DFT results

When tetragonal La2FeCuC (P4/mmm) is calculated with r2SCAN, the d ln M/d ln V is 1.17 and the inverse volume compressibility is 78.1 GPa.
We ran r2SCAN on rhombohedral Sr3CaRh8 (R3m) and found that its d ln M/d ln V is 4.21 and its inverse volume compressibility is 121 GPa.
Experiment gives SmFeO3 (Pnma) a bulk modulus of 183 GPa (orthorhombic perovskite, powder, synchrotron XRD in diamond anvil cell). We ran r2SCAN+U on orthoferrite samarium ferrite (remark: 4f moments left out) and found that its d ln M/d ln V is 0.12 and its inverse volume compressibility is 190 GPa.
We ran r2SCAN on cubic MgHfCoRh (F-43m) and found that its d ln M/d ln V is 2.97 and its inverse volume compressibility is 137 GPa.
We ran r2SCAN on CeCrOSe2 (C2/m) and found that its d ln M/d ln V is 0.35 and its inverse volume compressibility is 95.7 GPa.
When trigonal BaPtAsO6 (P312) is calculated with r2SCAN, the d ln M/d ln V is 0.04 and the inverse volume compressibility is 103 GPa.
We ran r2SCAN on hexagonal Ti2Pd2GaAl (P-6m2) and found that its d ln M/d ln V is 2.81 and its inverse volume compressibility is 143 GPa.
When SrLa14Y (P4/mmm) is calculated with r2SCAN, the d ln M/d ln V is 1.52 and the inverse volume compressibility is 22.4 GPa.
When rhombohedral Y2N (R-3m) is calculated with r2SCAN+rVV10, the d ln M/d ln V is 1.84 and the inverse volume compressibility is 81.0 GPa.
We ran r2SCAN on tetragonal Y3Co2In (P4/mmm) and found that its d ln M/d ln V is 0.93 and its inverse volume compressibility is 69.1 GPa.
We ran r2SCAN on orthorhombic GdRu2B2 (Fddd) and found that its d ln M/d ln V is 0.08 and its inverse volume compressibility is 188 GPa.
We ran r2SCAN on cubic Ti6In2C (Fm-3m) and found that its d ln M/d ln V is 4.07 and its inverse volume compressibility is 112 GPa.